First-principles data

At the r2SCAN meta-GGA level, Cu2 In1 Ti2 (space group No. 127) shows a volume of 15.6 Å³ per atom.
According to a calculation of effective masses (r2SCAN on HSE06's structure, without spin-orbit coupling), Be2 Mg1 N2 (space group No. 164) has a mean hole mass in r2SCAN of 1.30 mₑ, a density-of-states mass of the electrons of 2.18 mₑ, an electron mass in the lightest direction of 0.47 mₑ, an electron mass in the heaviest direction of 1.36 mₑ, an electrons' distance to the next band at their edge of 2.33 eV and a density-of-states mass of the holes of 2.30 mₑ.
According to r2SCAN meta-GGA, Ba5 Nb8 O18 (space group No. 123) has a calculated band gap of 0.00 eV.
At the isotropic Eliashberg theory in PBEsol level, Na2CdPb (space group F-43m) shows a superconducting temperature by isotropic Eliashberg theory of 0.0 K.
At the r2SCAN meta-GGA level, GaB2P3O12 (space group I-4) shows a net moment of 0.00 μB per atom.
According to G0W0@r2SCAN, Nb2 Se6 Sr1 W1 (space group No. 189) (start: r²SCAN) has a least direct gap by G0W0 from r2SCAN of 1.63 eV and an excess of the least direct gap over the band gap by G0W0 from r2SCAN of 0.11 eV.
Measurements on ThC (Fm-3m) find a formation enthalpy of -0.6418 eV/atom (298 K, standard enthalpy of formation). According to RPBE, rock-salt ThC (space group Fm-3m) (compare: elements) has a volume in RPBE of 19.44 Å³ per atom and a formation energy in RPBE of -0.277 eV per atom.
According to the Bethe-Salpeter equation (on r2SCAN's bands), Hg2 O12 S3 Zn2 (space group No. 9) has a binding energy of the lowest singlet exciton by the Bethe-Salpeter equation of 1.017 eV, a height of the first bright exciton above the lowest singlet of 0.000 meV, a separation of the lowest singlet from the first that isn't dark of 0.000 meV, a total oscillator strength of the first bright exciton of 1.37 per nm³, a best-polarised oscillator strength of the first bright exciton of 4.1 per nm³ and a height of the lowest singlet exciton above the lowest triplet of 910.1 meV.
At the r2SCAN meta-GGA level, Be1 Nb1 O4 Rb1 (space group No. 4) shows a net moment of 0.00 μB per atom.
At the a thermal average over PBEsol's bands (fitted to HSE06's) level, nordenskiöldine (CaSn(BO3)2) (carriers: electrons) shows an electrons' conductivity mass on HSE06's bands of 0.709 mₑ.
According to r2SCAN meta-GGA, Ag1 Na1 Sb1 (space group No. 216) has a density of 5.71 g/cm³, an energy above competing phases of 106 meV/atom, a cohesive energy of 2.36 eV/atom and a states at Fermi level of 0.54 per eV per atom.
According to the Wannier-Mott model (on r2SCAN's masses and permittivity), Li2 Mg1 Sn1 Te4 (space group No. 82) has a radius of the exciton by the Wannier-Mott model of 14.9 Å and a binding energy of the exciton by the Wannier-Mott model of 0.080 eV.
At the r2SCAN meta-GGA level, Ta2Re (space group P-3m1) shows a net moment of 0.00 μB per atom.
At the r2SCAN meta-GGA level, Al1 Ca1 Rh1 Si2 (space group No. 129) shows a density of 4.27 g/cm³, an energy above competing phases of 64 meV/atom, a cohesive energy of 4.75 eV/atom and a states at Fermi level of 0.28 per eV per atom.
At the r2SCAN meta-GGA level, Cd1 Li1 O2 Rb1 (space group No. 12) shows a mean electron mass of 0.39 electron masses.
According to r2SCAN meta-GGA, Fe2Al (space group I4/mmm) has a density of 6.19 g/cm³, an energy above competing phases of 27 meV/atom, a cohesive energy of 4.51 eV/atom and a states at Fermi level of 0.41 per eV per atom.
At the r2SCAN+rVV10 level, simple cubic Bi shows a net moment of 0.00 μB per atom.
According to r2SCAN meta-GGA, C1 Eu1 N2 (space group No. 62) has a density of 4.96 g/cm³, an energy above competing phases of -142 meV/atom and a cohesive energy of 5.78 eV/atom.
According to r2SCAN meta-GGA, double perovskite Ba2HoNbO6 (remark: 4f levels left out) has a calculated least direct gap of 3.52 eV.
According to HSE06 hybrid DFT, SrLaAlSnO6 (space group R3) has a calculated least direct gap of 5.64 eV, a density of 6.48 g/cm³ and an energy above competing phases of 41 meV/atom.
At the r2SCAN meta-GGA level, Cu1 O3 Pd3 (space group No. 221) shows a density of 8.84 g/cm³, a cohesive energy of 3.77 eV/atom and a states at Fermi level of 0.564 per eV per atom.
At the r2SCAN meta-GGA level, Mg1 P4 (space group No. 14) shows a density-of-states mass of the electrons of 0.84 mₑ, an electron mass in the lightest direction of 0.29 mₑ, an electron mass in the heaviest direction of 0.92 mₑ, an electrons' distance to the next band at their edge of 1.14 eV, a density-of-states mass of the holes of 0.54 mₑ and a hole mass in the lightest direction of 0.29 mₑ.
At the r2SCAN meta-GGA level, pyrochlore Sm2Ti2O7 shows a volume of 12.2 Å³ per atom.
In the lab, Na1 S2 Sb1 (C2/c) shows an optical gap of 1.73 eV (at room temperature, by diffuse reflectance, on a powder). According to HSE06 hybrid DFT, Na1 S2 Sb1 (space group No. 9) has a calculated band gap of 1.66 eV.